| Formula | Space group | Theory | Remark | Mean atomic volume [A^3/atom] | observed |
|---|---|---|---|---|---|
| Li2Ag4ZnGa | No. 123 | GGA-PBEsol | - | 15.1 | - |
| hexagonal close-packed lithium | - | r²SCAN | - | 21.1 | volume = 21.34 Å³/atom (78 K, diffraction) |
| CsZr2As2 | No. 139 | GGA-PBEsol | - | 31.1 | - |
| GeSiN2O | Cm | GGA-PBE | - | 13.1 | - |
| Ca2ZnN2 | I4/mmm | MACE-MPA-0 (machine-learned potential) | - | 16.3 | volume = 16.26 Å³/atom (diffraction) |
| InBN2 | No. 115 | PET-OMAD-S (machine-learned potential) | - | 9.9 | - |
| Cu2TiCr3S8 | R-3m | GGA-PBEsol | - | 16.5 | - |
| hexagonal germanium dioxide | - | r²SCAN | - | 13.6 | volume = 13.54 Å³/atom (298 K, diffraction) |
| K2PbPBr | No. 65 | r²SCAN | doubtful: the k-mesh, or the interpolation on it, may be too coarse | 35.5 | - |
| GaScN2 | No. 160 | GGA-PBEsol | - | 12.8 | - |
| rock-salt potassium fluoride | - | GGA-PBE | - | 19.8 | volume = 19.11 Å³/atom (diffraction) |
| Hg4ZnTe5 | No. 44 | Stillinger-Weber (force field) | - | 32.6 | - |